Simulation summary

Compound & Symmetry & System & Theory & Theoretical band gap [eV] & experiment \\
\hline
Sn3H & - & sheet, with Cl for the outermost H & GGA-PBEsol & 0.00 & - \\
tetragonal Ba$_{2}$HfPbO$_{6}$ & P4/mmm & - & WC & 0.34 & - \\
AuAl & P21/m & (010) surface, 3.5 Å film & GGA-PBE & 0.00 & bulk AuAl (monoclinic B31, P21/m): band gap 0 eV (metallic, no gap) \\
3R-WS2 & R3m & sheet, 1 layer & HSE06@PBE & 2.35 & WS2 (R3m): optical gap 1.95 eV (film, 1 layer, 295 K, micro-photoluminescence peak) \\
ferroelectric LiTaO$_{3}$ & R3c & - & GW (G0W0 from PBE) & 5.21 & band gap 4.7 eV \\
HfNI & R-3m & sheet, 1 layer & r²SCAN & 1.23 & - \\
SiGe3O8 & C2 & - & GGA-PBEsol & 3.75 & - \\
Al5As4Sb & I-4m2 & (100) surface, 4.1 Å film & HSE & 2.06 & - \\
orthorhombic Ge$_{2}$N$_{2}$O (1 1 0) surface & Imm2 & 5.9 Å thick film & HSE06@PBE & 2.57 & - \\
δ-AuSn (10$\bar{1}$0) surface & - & 7.6 Å thick film & r2SCAN+D3(BJ)-ATM & 0.00 & bulk AuSn (B8_1, P63/mmc): band gap 0 eV (a metal, no gap) \\
trigonal Ga$_{2}$AlPAs$_{2}$ (11$\bar{2}$0) surface & P3m1 & 4.0 Å thick film & PBE0@PBE & 3.23 & - \\
Ge2SeS & Pmc21 & - & DFT-LDA & 0.84 & Ge2SeS (alloy, Pnma): band gap 1.38 eV (polarised absorption and photoreflectance) \\
YSiGeTaO8 & I-4m2 & - & GGA-PBEsol & 3.30 & - \\
beta-Si$_{3}$N$_{4}$ (0001) surface & - & 5.9 Å thick film & PBE+D3 & 2.24 & bulk Si3N4 (amorphous): band gap 5.0 eV (298 K) \\
monoclinic AlTaO$_{4}$ (0 0 1) surface & P2/c & 9.8 Å thick film & HSE06@PBE & 4.88 & - \\
t-HfO$_{2}$ & - & - & GGA-PBEsol & 4.57 & HfO2 (monoclinic, P21/c): band gap 5.7 eV \\